DFT results

We ran DFT (r2SCAN) on CaIrF6 (R-3, No. 148) and found that its magnetization M is 0.12 μ_B/atom.
We ran r2SCAN+U on FeP3O9 (Cc) and found that its magnetization M is 0.00 μ_B/atom.
When Ag(AsF6)2 (P-1, No. 2) is calculated with r2SCAN+rVV10, the magnetization M is 0.07 μ_B/atom.
When NbO2 (P21/c) is calculated with DFT (r2SCAN), the magnetization M is 0.00 μ_B/atom.
We ran r2SCAN+U+rVV10 on CsVI3 (P63/mmc, No. 194) and found that its magnetization M is 0.00 μ_B/atom.
We ran r2SCAN+U on Cr2ReO6 (P42/mnm) and found that its magnetization M is 0.78 μ_B/atom.
When Sc7V9O24 (P1) is calculated with r2SCAN+U, the magnetization M is 0.45 μ_B/atom.
When MgAlCrO4 (Imma) is calculated with r2SCAN+U, the magnetization M is 0.00 μ_B/atom.
We ran r2SCAN+U on AgNiAlF6 (P-31c, No. 163) and found that its magnetization M is 0.22 μ_B/atom.
When Ba2Ru3O10 (C2/m, No. 12) is calculated with DFT (r2SCAN), the magnetization M is 0.01 μ_B/atom.
We ran r2SCAN+U on RbK2Mn2F7 (I4/mmm, No. 139) and found that its magnetization M is 0.00 μ_B/atom.
We ran r2SCAN+U on FeSnRuO6 (P42nm, No. 102) and found that its magnetization M is 0.22 μ_B/atom.
We ran r2SCAN+U on MnFeGaO4 (Imma, No. 74) and found that its magnetization M is 0.00 μ_B/atom. When MnFeGaO4 (spinel, Fd-3m) is measured, the saturation moment per atom is 0.0786 μB (slowly cooled).
When Ba3AgPdO6 (R-3c, No. 167) is calculated with DFT (r2SCAN), the magnetization M is 0.09 μ_B/atom.
When Cr2TiO5 (Cmcm, No. 63) is calculated with r2SCAN+U, the magnetization M is 0.75 μ_B/atom.
We ran DFT (r2SCAN) on lithium copper vanadate (LiCuVO4) (Imma, No. 74) and found that its magnetization M is 0.00 μ_B/atom. Experimentally, it has a saturation moment per atom of 0.1643 μB (single crystal, in a saturating field, along c, 1.3 K, pulsed-field magnetisation).